Experiment gives MgAg3 (Pm-3m) a = 4.109 Å (diffraction). Within DFT (PBEsol), L12 MgAg3 in Pm-3m is found to have a lattice parameter a of 4.079 Å, a volumetric mass density of 8.511 g/cm³, an average nearest-neighbor distance ⟨d_NN⟩ of 2.884 Å, a minimum distance from Mg to its nearest neighbors of 2.884 Å and a longest center-to-vertex distance in the Mg coordination polyhedron of 2.884 Å.

Within GFN1-xTB (tight binding), SnSi3Ge4 in Pmm2, No. 25 (-1% biaxial strain parallel to (001)) (remark: without LO-TO splitting) is found to have a maximum zone-center phonon frequency (no LO-TO splitting) of 349 cm-1.

LaScAl2O6 in I-42m, No. 121 was studied in DFT (PBEsol), where its volumetric mass density equals 5.488 g/cm³, its average nearest-neighbor distance ⟨d_NN⟩ equals 1.971 Å, its lattice parameter a equals 5.211 Å, its cell length c equals 7.439 Å and its mean distance d_avg of the 4 nearest atoms from the Sc site equals 2.165 Å.

Within PBE+D3(BJ), Cd2I3Cl in R-3m, No. 166 (+1.6% biaxial strain parallel to (0001)) (remark: without LO-TO splitting) is found to have a maximum zone-center phonon frequency (no LO-TO splitting) of 169 cm-1.